DFT results

At the DFT-r2SCAN level, HfWO4 (P2_1) (under uniaxial strain of +2.4% in the [100] direction) shows a volume per atom of 11.0 Å3/atom.
At the MACE-MPA-0 (machine-learned potential) level, Ga2PAs (F-43m) shows a volume per atom of 22.2 Å3/atom.
According to vdW-DF-cx, AuAg9InBi (Pm) has a volume per atom of 18.5 Å3/atom.
At the MACE-MPA-0+D3(BJ) (machine-learned potential) level, HfSnO4 (Pmmn) (at 8 GPa) shows a volume per atom of 10.7 Å3/atom.
At the DFT-PBE level, Mg4S2SeTe (Imma) (Imma ordering, 62% unlike pairs) shows a volume per atom of 21.3 Å3/atom.
According to MACE-MPA-0+D3(BJ) (machine-learned potential), 1T-SnSSe (at 2 gigapascals) has a volume per atom of 22.5 Å3/atom.
According to DFT-PBE, α-MnS (Fm-3m) (+1.2% biaxial strain in the (001) plane) (remark: not the ground state) has a volume per atom of 16.9 Å3/atom. Experiment gives unstrained MnS (Fm-3m) a volume of 17.82 Å³/atom (diffraction).
At the Tersoff (force field) level, Ge5Si (Imm2) (-0.75% biaxial strain in the (001) plane) shows a volume per atom of 21.9 Å3/atom.
According to PET-OMAD-S (machine-learned potential), AlVO4 (I4_1/a) has a volume per atom of 10.2 Å3/atom.
At the SevenNet-0 (machine-learned potential) level, La2S2Te (P-3m1) shows a volume per atom of 30.5 Å3/atom.
According to PET-OMAD-S (machine-learned potential), Ga3Al2P5 (R3m) has a volume per atom of 20.3 Å3/atom.
According to GFN1-xTB (tight binding), B4NPAs2 (R3m) has a volume per atom of 11.1 Å3/atom.
At the DFT-r2SCAN level, AgTa2Sb3 (P-4m2) shows a volume per atom of 20.8 Å3/atom.
According to PBE+D3(BJ), Al2AsSb (P3m1) has a volume per atom of 26.0 Å3/atom.
According to PET-MAD-S 1.6 (machine-learned potential), LuH3O3 (P6_3) (+1.5% isotropic strain within the (11-20) plane) has a volume per atom of 8.2 Å3/atom.
According to DFT-PBEsol, cubic CsPbBr3 (Pm-3m) has a volume per atom of 40.4 Å3/atom. When CsPbBr3 (Pm-3m) is measured, the volume is 40.45 Å³/atom (diffraction).
At the SevenNet-0 (machine-learned potential) level, ZrSiO4 (P-4m2) shows a volume per atom of 10.5 Å3/atom. Measurements on ZrSiO4 (I41/amd) find a volume of 10.94 Å³/atom (diffraction).
At the DFT-PBEsol level, SnGe2S3 (I4/mmm) shows a volume per atom of 20.7 Å3/atom.
According to DFT-r2SCAN, Nb3VCN3 (Pmm2) has a volume per atom of 10.4 Å3/atom.
At the rSCAN level, AlB2-type ScB2 shows a volume per atom of 10.0 Å3/atom. When it is measured, the volume is 10.08 Å³/atom (diffraction).
According to MACE-MPA-0 (machine-learned potential), CoCuAl2 (P2/m) has a volume per atom of 12.9 Å3/atom.
According to DFT (LDA), SiGe (P6_3/mmc) has a volume per atom of 17.2 Å3/atom.
At the DFT-PBE level, MgZnO2 (P3m1) shows a volume per atom of 12.4 Å3/atom.
At the PET-OMat-S (machine-learned potential) level, TiPtSiGe (Pmn2_1) (under uniaxial strain of +2% in the [100] direction) shows a volume per atom of 16.3 Å3/atom.